Calculated properties

Zr₃Ti₂O₁₀ (C2/m, monoclinic)
functional: PBEsol
hole mass (harmonic mean over directions): 0.951 m_e

GaAs, +1% [110] uniaxial strain
functional: GFN1-xTB (tight binding)
volume: 24 Å³ per atom
experimental value: unstrained GaAs (F-43m): volume = 22.59 Å³/atom (diffraction)

HfSn₃O₈ (P4̄2m, tetragonal)
functional: GW (G0W0 from PBE)
calculated smallest direct gap: 2.886 eV

MnCoNi₂ (Pmmm, orthorhombic), -3% [001] uniaxial strain
functional: PBE
net magnetic moment: 0.0 μB per atom

Ge2HfZrO6 (P4/mmm)
functional: SevenNet-0 (machine-learned potential)
remark: without LO-TO splitting
highest zone-center phonon frequency: 859 cm⁻¹

Zr (Ibam, orthorhombic)
functional: SCAN
remark: doubtful: it includes the strain energy of another functional's geometry
energy relative to the bcc structure: -86.38 meV/atom

Mn3SeTe2 (P-3m1)
functional: PBEsol
density: 6.753 g/cm³
mean distance to the nearest neighbour: 2.693 Å
lattice constant a: 3.864 Å
lattice constant c: 9.489 Å
mean distance from the Mn site to its 6 nearest neighbours: 2.738 Å

Tl₂SnGeCl₆ (P4/mmm, tetragonal)
functional: PBEsol
formation energy: -0.9 eV per atom